First-principles data

Calculations on Sr2AlNbO6 in Fm-3m (+1.5% biaxial strain in the (001) plane) with r2SCAN (remark: doubtful) yield a hole mass (harmonic mean over directions) of 1.196 m_e. Calculations on FeNi$_9$Cu$_2$ intermetallic in P4/mmm with EAM (force field) yield a volume of 11.1 Å³/atom. Calculations on TaMoW$_6$ intermetallic in Cmmm with r2SCAN yield a shear modulus (Hill average) of 146.3 GPa, a Young's modulus (Hill average) of 377.7 GPa, a Poisson's ratio (Hill average) of 0.291, a longitudinal speed of sound in a polycrystal of 5.275 km/s, a transverse speed of sound in a polycrystal of 2.866 km/s and an elastic Debye temperature of 377.1 K. Calculations on KNCO in R3m with HSE06 yield a volume of 20.4 Å³/atom. Calculations on CrAsS$_4$ in C2/m (initialized in the C2 phase) with TASK yield a largest spin moment on one atom of 3.271 μB. Calculations on In$_2$Al$_4$N$_3$As$_3$ in P3m1 with r2SCAN yield a lattice constant a of 3.667 Å, a lattice constant c of 18.31 Å, a density of 4.705 g/cm³ and a mean distance to the nearest neighbour of 2.137 Å. Calculations on the nickel chromium tantalum oxide Ni$_2$CrTaO$_6$ in R3 with PBEsol+DMFT yield a largest lasting moment of a d shell in the paramagnet of 2.916 μB and a largest instantaneous moment of a d shell of 3.059 μB. Calculations on ZrN in P-62m (on the lattice of ZrO) with HSE06 yield a density of states within about 0.2 eV of the Fermi level of 0.227 states/eV per atom. Experimentally, unstrained CaMoO4 (I41/a) has a band gap of 3.87 eV (powder, optical band gap). Calculations on scheelite-type CaMoO$_4$ (under biaxial strain of +1.6% in the (100) plane, other dimensions fixed) with HSE06 yield a calculated band gap of 5.06 eV. Calculations on Hg$_3$S$_2$Se in P6$_3$mc with LDA (remark: doubtful: it includes the strain energy of another functional's geometry) yield a formation energy of -0.24 eV/atom. With PBEsol, we obtain for Ru$_3$Rh$_3$Al$_2$ intermetallic in Pmmm a formation energy of -0.21 eV/atom. Calculations on BAlPSb in Fmm2 with PBEsol yield a calculated band gap of 0.00 eV. With HSE06, we obtain for Ni$_4$Cu$_3$ intermetallic in I4/mmm (under biaxial strain of +1.5% in the (001) plane, other dimensions fixed) a calculated band gap of 0.00 eV. With EAM (force field), we obtain for Mo$_6$Ni$_7$ intermetallic in R-3m (uniaxial [1-100] strain of +2%) an energy relative to the unstrained cell of 3.830 meV/atom and a uniaxial stress, positive in tension of 4.582 GPa. With MACE-MPA-0 (machine-learned potential), we obtain for the niobium aluminum nitride Nb$_2$AlN in P6$_3$/mmc (under biaxial strain of -1.2% in the (10-10) plane) a volume of 14.0 Å³/atom. With r2SCAN, we obtain for the sodium lithium chromium fluoride NaLi$_2$CrF$_6$ in R-3 a volume of 10.9 Å³/atom. Calculations on ordered GeS$_{0.25}$Te$_{0.75}$ in R3m with PBEsol yield a bulk modulus of 45 GPa. As measured, ZrB12 (Fm-3m) has a volume of 7.81 Å³/atom (140 K, diffraction). With SevenNet-0 (machine-learned potential), we obtain for the zirconium boride ZrB$_{12}$ in Fm-3m a volume of 7.8 Å³/atom. With r2SCAN, we obtain for Cs2HfBr5I in I4mm (+2% biaxial strain in the (110) plane) a volume of 39.2 Å³/atom. With BEEF-vdW, we obtain for the molybdenum manganese indium carbide Mo$_3$MnIn$_2$C$_2$ in P3m1 (remark: doubtful: it includes the strain energy of another functional's geometry) a formation energy of 0.00 eV/atom. With r2SCAN, we obtain for La$_4$Y$_2$Ge$_3$Se$_3$ in P-1 a density of 5.769 g/cm³, a mean distance to the nearest neighbour of 2.994 Å, a lattice constant a of 7.468 Å, a lattice constant b of 7.474 Å and a lattice constant c of 7.494 Å. Calculations on IrMn7 in Fm-3m (+1% uniaxial strain along [001]) with r2SCAN (remark: doubtful) yield an energy relative to the unstrained cell of 0.023 meV/atom and a uniaxial stress, positive in tension of -0.005 GPa. Calculations on Mo$_2$As$_2$P in Amm2 with HSE06 (remark: doubtful: it includes the strain energy of another functional's geometry) yield an energy relative to the Imm2 order with 30% unlike pairs of -71.41 meV/atom. With HSE06, we obtain for Nb11W in Immm a density of states within about 0.4 eV of the Fermi level of 1.102 states/eV per atom.